Calculations on barium tin telluride (BaSnTe2) [R-3m] with MACE-MPA-0 (machine-learned potential) yield an average volume per atom of 38 Å^3/atom.

Calculations on SnSi9 [I-4m2] (+1% uniaxial strain along [001]) with LAK yield an average volume per atom of 22 Å^3/atom.

Calculations on Ta6CN2 [P312] (-1.2% [0001] uniaxial strain) with LDA yield an average volume per atom of 13 Å^3/atom.

Calculations on AuBr (gold monobromide) [P42/ncm] (+1% [100] uniaxial strain) with PBE+D3(BJ) yield an average volume per atom of 27 Å^3/atom. When unstrained AuBr (P42/ncm) is measured, the volume is 28.02 Å³/atom (diffraction).

With LDA, we obtain for NbP [I41md] an average volume per atom of 15 Å^3/atom.

Calculations on intermetallic PtAgPb [Imma] with LDA yield an average volume per atom of 19 Å^3/atom.

With MACE-MPA-0 (machine-learned potential), we obtain for potassium scandium titanium oxide (KScTi2O6) [P4/mmm] an average volume per atom of 12 Å^3/atom.

With SevenNet-l3i5 (machine-learned potential), we obtain for SiO2 [P6322] an average volume per atom of 16 Å^3/atom. When SiO2 (P3221) is measured, the volume is 12.55 Å³/atom (diffraction).

With PBE+D3(BJ), we obtain for ordered InP0.2As0.8 [I-4] an average volume per atom of 28 Å^3/atom.

Calculations on calcite-type gallium borate (biaxial ε∥ = -1.2%, (0001) plane) with PET-MAD-S 1.6 (machine-learned potential) yield an average volume per atom of 8 Å^3/atom. As measured, unstrained GaBO3 (R-3c) has a volume of 8.53 Å³/atom (100 K, diffraction).

With PBE, we obtain for CuAlNCl [R3m] an average volume per atom of 18 Å^3/atom.

With PET-MAD-S 1.6 (machine-learned potential), we obtain for ordered In0.5Ga0.5AlO3 [Cm] (biaxial ε∥ = +0.5%, (001) plane) an average volume per atom of 10 Å^3/atom.